When zirconium titanium oxide (ZrTi3O8) in Cmmm (+3% shear, axes [100] and [010]) is calculated with rigid-ion Morse (force field), the wavenumber of the lowest-lying optical phonon at the Brillouin zone centre (negative if imaginary) is 201.5 cm-1.
When Cs2Ge2Cl3Br3 in Cm ((001) in-plane biaxial strain of +1.2%) is calculated with LDA, the theoretical minimum direct band gap is 0.415 eV.
We ran MACE-MPA-0 (machine-learned potential) on the Y-Hf-Ru compound YHfRu2 in P4/mmm ((001) in-plane biaxial strain of -3.6%) and found that its total energy per atom referenced to zero strain is 50.50 meV/atom and its mean biaxial stress (tension positive) is -12.34 GPa.
We ran PBE on ZnGe2SnTe5 in P3m1 and found that its density of states N(E) averaged over approximately EF ± 0.2 eV is 0.518 states/eV per atom.
When the Ta-Mo-Cd compound Ta2MoCd in Fm-3m is calculated with PET-OMAD-S (machine-learned potential), the E_f is 0.27 eV/atom.
We ran r2SCAN on rhombohedral Sb in R-3m (+2.25% biaxial strain in the (0001) plane) and found that its theoretical bandgap is 0.00 eV. In the lab, unstrained Sb (amorphous) shows a band gap of 0.1 eV.
When CsCdBr3 in P63/mmc (+5.4% shear strain between [11-20] and [1-100]) is calculated with PBEsol, the total energy per atom referenced to zero strain is 2.631 meV/atom and the τ is 0.460 GPa.
When the Fe-Pt-Ni compound Fe2PtNi9 in Cmmm is calculated with PET-OMat-S (machine-learned potential), the Hill shear modulus is 89.52 GPa, the Hill Young's modulus EH is 231.8 GPa, the VRH Poisson's ratio is 0.294, the aggregate compressional wave velocity VP is 5.504 km/s, the vt (polycrystal) is 2.971 km/s and the Debye temperature derived from elastic moduli is 438.8 K.
When tantalum heminitride (Ta2N) in I41/amd is calculated with PBEsol, the density of states N(E) averaged over approximately EF ± 0.2 eV is 0.397 states/eV per atom.
When indium scandium gallium oxide (In2ScGaO6) in R3 (-1.6% [11-20] uniaxial strain) is calculated with PBE, the average transverse strain is 0.559 %.
We ran PBE on the Ta-Mo compound Ta3Mo in P2/m and found that its density of states N(E) averaged over approximately EF ± 0.2 eV is 1.045 states/eV per atom.
We ran MACE-MPA-0 (machine-learned potential) on barium cadmium mercury sulfide (Ba2CdHgS4) in Pmn21 and found that its E_f is -1.24 eV/atom.
When BST 50/50 (BaSrTi2O6) in Pm is calculated with GW (G0W0@PBE), the theoretical bandgap is 3.54 eV. Experiment gives Ba0.5Sr0.5TiO3 (alloy, Pm-3m) an optical gap of 3.96 eV (film).
We ran SevenNet-0 (machine-learned potential) on wurtzite aluminium nitride and found that its bulk modulus B is 194 GPa. Experimentally, it has a bulk modulus of 207.9 GPa (wurtzite).
We ran GLLB-SC on Bi6Te5Se in P3m1 (-2% biaxial strain in the (0001) plane) (remark: doubtful: the k-points may have missed a band edge, or a crossing of bands) and found that its theoretical minimum direct band gap is 0.318 eV.
We ran HSE06@PBE on magnesium zinc oxide (MgZn3O4) in Cm ((100) in-plane biaxial strain of -1.2%) and found that its theoretical minimum direct band gap is 3.126 eV. As measured, Mg0.25Zn0.75O (alloy, wurtzite, P63mc) has a band gap of 3.8 eV (film, 300 K, optical absorption).